Computed values

r²SCAN gives rocksalt ScN (space group Fm-3m) a mean atomic volume of 11.4 Å³/atom. In the lab, it shows a volume of 10.94 Å³/atom (diffraction). PET-OMAD-S+D3(BJ) (machine-learned potential) predicts that marcasite FeS2 has a mean atomic volume of 12.7 Å³/atom. Experiment gives it a volume of 13.61 Å³/atom (diffraction). GGA-PBEsol predicts that hcp Lu has a mean atomic volume of 27.6 Å³/atom. As measured, it has a volume of 29.69 Å³/atom (diffraction). r²SCAN gives TiSi3C4 (space group P-4m2) (under biaxial strain of +1% in the (001) plane) a mean atomic volume of 11.2 Å³/atom. PET-OMat-S (machine-learned potential) gives GaAlN2 (space group P4/mmm) (at 20 GPa) a mean atomic volume of 8.5 Å³/atom. WC predicts that InP has a mean atomic volume of 25.3 Å³/atom. Measurements on it find a volume of 25.27 Å³/atom (diffraction). r²SCAN predicts that InB2N2P (space group P3m1) has a mean atomic volume of 11.1 Å³/atom. r²SCAN predicts that MoAl2 (space group P6/mmm) has a mean atomic volume of 15.0 Å³/atom. r²SCAN predicts that Mg2FeH6 (space group Fm-3m) has a mean atomic volume of 7.1 Å³/atom. When Mg2FeH6 (Fm-3m) is measured, the volume is 7.38 Å³/atom (diffraction). PET-OMAD-S (machine-learned potential) predicts that ordered Nb0.5Ta0.5C (space group P4/nmm) has a mean atomic volume of 11.0 Å³/atom. GGA-PBE predicts that PdTe2 (space group P-3m1) (-4.5% uniaxial strain along [11-20]) has a mean atomic volume of 25.0 Å³/atom. When unstrained PdTe2 (P-3m1) is measured, the volume is 23.90 Å³/atom (113 K, diffraction). LDA predicts that AlBN2 (space group P-4m2) has a mean atomic volume of 7.9 Å³/atom. r2SCAN+SOC predicts that LT-TiPtGe (P = 6 GPa) has a mean atomic volume of 17.0 Å³/atom. GGA-PBE gives TlBiTe2 (space group C2/m) a mean atomic volume of 36.1 Å³/atom. GGA-PBE gives LiTaF6 (space group R-3) a mean atomic volume of 15.7 Å³/atom. GGA-PBEsol gives LiI (space group Fm-3m) (at 2 GPa) a mean atomic volume of 23.9 Å³/atom. Experimentally, LiI (Fm-3m) at ambient pressure has a volume of 27.00 Å³/atom (diffraction).